First-principles data

We ran PBE+D3 on spinel-type K₂Cd(CN)₄ and found that its ΔHf is -0.04 eV per atom.
As measured, GdN (Fm-3m) has a formation enthalpy of -331 kJ/mol (rock salt). When GdN (Fm-3m) is calculated with PBEsol, the ΔHf is -1.72 eV per atom.
Measurements on WCl6 (R-3) find a formation enthalpy of -602.5 kJ/mol (298 K). We ran r2SCAN+D4 on WCl6 (R-3) and found that its ΔHf is -1.11 eV per atom.
In experiments on Mn3O4 (I41/amd), the formation enthalpy is -1388.5 kJ/mol (298 K). When Mn3O4 (I41/amd) is calculated with vdW-DF2, the ΔHf is -1.97 eV per atom.
When YTe3 (Cmcm) is calculated with BLYP (remark: it relaxed far from the starting structure), the ΔHf is -0.88 eV per atom.
When chalcopyrite CuAlSe₂ is calculated with MS2, the ΔHf is -0.64 eV per atom.
When Rh2VSn (I4/mmm) is calculated with PET-OMATPES (a learned potential that was trained on r2SCAN), at its own relaxed structure and not DFT's, the ΔHf is -0.47 eV per atom.
Experimentally, CrS (C2/c) has a formation enthalpy of -155.65 kJ/mol (monoclinic, 298 K). When CrS (C2/c) is calculated with PET-OMat (a learned potential that was trained on PBE), at its own relaxed structure and not DFT's (remark: in space group P6_3/mmc), the ΔHf is -0.46 eV per atom.
When half-Heusler LiCdP (F-43m) is calculated with HSE06, the ΔHf is -0.55 eV per atom.
We ran r2SCANh on Bi₄Ge₃O₁₂ (I-43d) and found that its ΔHf is -1.59 eV per atom.
In experiments on PbCl2 (Pnma), the formation enthalpy is -359 kJ/mol (orthorhombic). When cotunnite (PbCl2) (Pnma) is calculated with rev-vdW-DF2, the ΔHf is -1.33 eV per atom.
In experiments on CaNb2O6 (Pbcn), the formation enthalpy is -2664 kJ/mol (powder, 298.15 K). We ran revTPSS on CaNb₂O₆ (Pbcn) and found that its ΔHf is -2.85 eV per atom.
When NbAu₂ (P6/mmm) is calculated with LDA, the ΔHf is -0.23 eV per atom.
When KF (Fm-3m) is measured, the formation enthalpy is -134.5 kcal/mol (from solid metal and gaseous halogen). When KF (Fm-3m) is calculated with HSE06, the ΔHf is -2.79 eV per atom.
In experiments on ZrPd (Cm), the formation enthalpy is -122.6 kJ/mol (high-temperature mixing calorimetry at 1400 K). When ZrPd (Cmcm) is calculated with r2SCAN+rVV10, the ΔHf is -0.67 eV per atom.
We ran r2SCAN on Pr₃Ga₃Ge₂O₁₀S₃ (P-62c) and found that its ΔHf is -2.35 eV per atom.
We ran vdW-DF-cx on Sr₂Co₂O₅ (Ima2) and found that its ΔHf is -1.93 eV per atom.
Experimentally, Ba2YCu3O7 (Pmmm) has a formation enthalpy of -2660 kJ/mol (solution calorimetry). When Ba2YCu3O7 (Pmmm) is calculated with SCAN, the ΔHf is -2.09 eV per atom.
When SrCd₂Sb₂ (P-3m1) is calculated with LAK, the ΔHf is -0.61 eV per atom.
Experimentally, Na2S2 (P63/mmc) has a formation enthalpy of -398 kJ/mol, or -1.03 eV/atom (powder, 298.15 K, experimental value quoted from the National Bureau of Standards tables). When β-Na2S2 (P63/mmc) is calculated with r2SCAN-L, the ΔHf is -0.99 eV per atom.
When Cs₂MgGe₃Se₈ (P2₁2₁2₁) is calculated with revPBE+D3, the ΔHf is -0.69 eV per atom.
Experimentally, PbSO4 (Pnma) has a formation enthalpy of -918.4 kJ/mol (BaSO4 type, 298 K). When anglesite (PbSO₄) (Pnma) is calculated with PBE, the ΔHf is -1.42 eV per atom.
When B2 TiOs is calculated with vdW-DF2, the ΔHf is -0.75 eV per atom.
We ran PBEsol on CoB (Pnma) and found that its ΔHf is -0.48 eV per atom.